We ran PET-OMAD-S (machine-learned potential) on Sr₆ZrSe₈ [Fm3̄m] and found that its V/N is 30.6 Å^3/atom.
We ran r2SCAN meta-GGA on GaBNP [P3m1] (at 8 GPa) and found that its V/N is 11.3 Å^3/atom.
We ran DFT (PBEsol) on Ba₃Mg₂Cu₂P₄ [P3̄m1] and found that its V/N is 23.3 Å^3/atom.
We ran optB88-vdW on Ta₂WAl₉ [Fmmm] and found that its V/N is 15.7 Å^3/atom.
We ran DFT (PBEsol) on Hf₂TiPt₉ [P3̄m1] and found that its V/N is 15.5 Å^3/atom.
We ran HSEsol on NbIrCo₂ [P4/mmm] (biaxial ε∥ = -1.6%, (110) plane) and found that its V/N is 12.1 Å^3/atom.
We ran DFT (PBEsol) on Ga2AlP2As [Imm2] (+3% biaxial strain in the (010) plane) and found that its V/N is 22.0 Å^3/atom.
We ran optPBE-vdW on Al₂IBr [C2/m] and found that its V/N is 37.3 Å^3/atom.
We ran DFT (PBEsol) on Rb₂YScS₄ [P3̄m1] and found that its V/N is 24.9 Å^3/atom.
We ran HSE06 hybrid DFT on ZrTiPd [P4/nmm] (biaxial ε∥ = +0.8%, (001) plane) and found that its V/N is 18.0 Å^3/atom.
We ran r2SCAN+rVV10 on SnZnS₂ [R3m] (biaxial ε∥ = +1.5%, (0001) plane) and found that its V/N is 24.8 Å^3/atom.
When SrAgBi [I41md] is calculated with HSE06 hybrid DFT, the V/N is 31.8 Å^3/atom. As measured, SrAgBi (P63/mmc) has a volume of 29.10 Å³/atom (diffraction).
We ran PET-OMat-S (machine-learned potential) on KTl₂InBr₄ [P2/m] (biaxial ε∥ = -0.8%, (100) plane) and found that its V/N is 38.1 Å^3/atom.
We ran DFT (PBEsol) on Sn₂Si₂CGe₃ [Amm2] and found that its V/N is 21.3 Å^3/atom.
We ran DFT (PBEsol) on InGa₃O₆ [Cm] and found that its V/N is 11.4 Å^3/atom.
We ran MACE-MPA-0 (machine-learned potential) on Sr₂Ni₂Si₅Ge [Amm2] (at 6 GPa) and found that its V/N is 16.8 Å^3/atom.
When Pb3Ge5 [Amm2] (+1.5% biaxial strain in the (010) plane) is calculated with r2SCAN meta-GGA, the V/N is 30.0 Å^3/atom.
We ran r2SCAN meta-GGA on TiSiC2 [P3m1] (at 3 GPa) and found that its V/N is 11.5 Å^3/atom.
We ran DFT (PBEsol) on Ba2MgCdZn2Se6 [C2/m] (+0.8% biaxial strain in the (010) plane) and found that its V/N is 25.2 Å^3/atom.
When Ca₃AuAl₃Si₂ [P6̄2m] is calculated with MACE-MPA-0 (machine-learned potential), the V/N is 20.2 Å^3/atom.
When ZnInAlS4 [I-4] is calculated with r2SCAN+rVV10, the V/N is 22.3 Å^3/atom.
When Bi2Te3-type In2Te3 [R-3m] (+1.2% uniaxial strain along [0001]) is calculated with HSE06+D3(BJ), the V/N is 29.1 Å^3/atom. Experiment gives unstrained In2Te3 (F-43m) a volume of 35.18 Å³/atom (diffraction).
We ran r2SCAN+D3(BJ)-ATM on Ca₄ClF₃At₄ [I4̄2m] and found that its V/N is 27.4 Å^3/atom.
We ran DFT-LDA on zinc-blende CdSe [F-43m] (-3% uniaxial strain along [110]) and found that its V/N is 27.3 Å^3/atom. In experiments on unstrained CdSe (P63mc), the volume is 28.05 Å³/atom (diffraction).
When NbIrCo [P63/mmc] (+3.6% uniaxial strain along [11-20]) is calculated with PET-OMat-S (machine-learned potential), the V/N is 14.4 Å^3/atom.
When La₆MnZnN₂ [I4/mmm] is calculated with DFT (PBEsol), the V/N is 23.2 Å^3/atom.
When beta-WB (-0.5% axial strain in the [001] direction) is calculated with PET-MAD-S 1.6 (machine-learned potential), the V/N is 10.3 Å^3/atom. Measurements on unstrained WB (I41/amd) find a volume of 10.27 Å³/atom (diffraction).
When SrAg₂GeP [I4mm] is calculated with r2SCAN meta-GGA, the V/N is 20.8 Å^3/atom.
When palmierite-type Sr₃V₂O₈ is calculated with revPBE0, the V/N is 14.4 Å^3/atom. Experiment gives it a volume of 14.10 Å³/atom (diffraction).
When K2NiF4-type Ba₂ZrO₄ (at 3 GPa) is calculated with rigid-ion Morse (force field), the V/N is 16.6 Å^3/atom. Experimentally, Ba2ZrO4 (I4/mmm) at ambient pressure has a volume of 17.16 Å³/atom (diffraction).
We ran HSE06 hybrid DFT on Y₂CuO₂ [I4/mmm] and found that its V/N is 17.8 Å^3/atom.
We ran PET-OMAD-S (machine-learned potential) on WMoSi₂ [P4mm] and found that its V/N is 13.8 Å^3/atom.